First-principles data

When the (110) surface of chalcopyrite MgSiAs₂ (d_slab = 8.4 Å) is calculated with HSE06@PBE, the conduction band minimum below the vacuum level is 4.1 eV.

When the (112̄0) surface of In₃Al₂As₅ (No. 160) (d_slab = 8.4 Å) is calculated with r2SCAN, the conduction band minimum below the vacuum level is 3.8 eV.

We ran r2SCAN on a 2D sheet of Cd₄IBr₅Cl₂ (remark: doubtful) and found that its conduction band minimum below the vacuum level is 3.6 eV.

We ran HSE03 on a 2D sheet of InSe (No. 160) (2 layers thick) and found that its conduction band minimum below the vacuum level is 4.3 eV. Measurements on InSe (layered, R3m) find an electron affinity of 4.45 eV (few layers).

We ran HSE06@PBE on a 2D sheet of α-GeSe (4 layers thick) and found that its conduction band minimum below the vacuum level is 3.5 eV. Experimentally, GeSe (Pnma) has an electron affinity of 4.27 eV (ionisation energy less the band gap).

We ran PBE+D3(BJ) on a 2D sheet of CdGeI₆ (No. 149) (2 layers thick) and found that its conduction band minimum below the vacuum level is 5.9 eV.

When the (112̄0) surface of Al₂PAs (No. 160) (d_slab = 15.8 Å) is calculated with HSEsol, the conduction band minimum below the vacuum level is 4.3 eV.

We ran PBE0@PBE on the (100) surface of SnGeO₄ (No. 65) (d_slab = 16.3 Å) and found that its conduction band minimum below the vacuum level is 6.9 eV.

We ran PBE+D3(BJ) on the (110) surface of GaSb (d_slab = 8.6 Å) and found that its conduction band minimum below the vacuum level is 3.9 eV. Measurements on the (110) surface of GaSb (F-43m) find an electron affinity of 4.06 eV (single crystal, (110) face, photoelectric threshold minus gap).

When a 2D sheet of WMoS₃Se (No. 8) (2 layers thick) is calculated with HSE06@PBE (remark: doubtful), the conduction band minimum below the vacuum level is 4.2 eV.

We ran LDA on the (0001) surface of AgCu₃O₂ (No. 166) (d_slab = 9.4 Å) and found that its conduction band minimum below the vacuum level is 5.0 eV.

When the (010) surface of MgCdZn₂Te₄ (No. 8) (d_slab = 11.2 Å) is calculated with WC, the conduction band minimum below the vacuum level is 3.8 eV.

When the (001) surface of tetragonal gamma-LiAlO₂ (d_slab = 6.3 Å) is calculated with PBE, the conduction band minimum below the vacuum level is 2.5 eV.

We ran PBE on the (001) surface of Ge (H-terminated 18.7 Å slab) and found that its conduction band minimum below the vacuum level is 4.1 eV.

When the (112̄0) surface of MgCdS₂ (No. 156) (d_slab = 6.1 Å) is calculated with r2SCAN+rVV10, the conduction band minimum below the vacuum level is 3.4 eV.

When a 2D sheet of SnBiSbTe₄ (No. 160) (1 ML) is calculated with HSE06 (remark: doubtful), the conduction band minimum below the vacuum level is 4.2 eV.

When the (110) surface of rock-salt LiCl (No. 225) (d_slab = 12.6 Å) is calculated with HSE06@PBE, the conduction band minimum below the vacuum level is 1.3 eV.

When the (11-20) surface of ferroelectric LiNbO3 (R3c) (10.1 Å film) is calculated with HSE06@PBE, the conduction band minimum below the vacuum level is 3.1 eV. As measured, LiNbO3 (R3c) has an electron affinity of 1.5 eV.

We ran LDA on a 2D sheet of Al₂TeSe (No. 160) (4 layers thick) (remark: doubtful) and found that its conduction band minimum below the vacuum level is 4.0 eV.

When the (101) surface of HfZr₄O₁₀ (No. 87) (d_slab = 8.5 Å) is calculated with PBE, the conduction band minimum below the vacuum level is 2.7 eV.

When the (110) surface of AgO₄I (No. 121) (d_slab = 7.4 Å) is calculated with PBEsol, the conduction band minimum below the vacuum level is 6.1 eV.

When a 2D sheet of rhombohedral Sb₂Se₃ (2 layers thick) is calculated with r2SCAN+rVV10, the conduction band minimum below the vacuum level is 4.9 eV. As measured, Sb2Se3 (Pnma) has an electron affinity of 4.15 eV.

We ran RPBE on the (110) surface of KNaAu₂ (No. 123) (d_slab = 5.3 Å) and found that its conduction band minimum below the vacuum level is 2.6 eV.

We ran PBEsol on a 2D sheet of InAlSeTe (remark: doubtful) and found that its conduction band minimum below the vacuum level is 4.3 eV.